Crystal & Symmetry & Case & Method & Volume [Å³ per atom] & expt. \\
\hline
Zn2SnSe3S & Cm & - & hybrid DFT (HSE06) & 25 & - \\
ordered Mg$_{0.25}$Zn$_{0.75}$O & P$\bar{4}$3m, #215 & - & DFT (r2SCAN) & 12 & - \\
wurtzite InN & P63mc & -1.5% biaxial strain in the (10-10) plane & DFT (r2SCAN) & 15 & unstrained InN (P63mc): volume 15.39 Å³/atom (diffraction) \\
Zr2AgGa & P4/mmm & - & SOGGA & 18 & - \\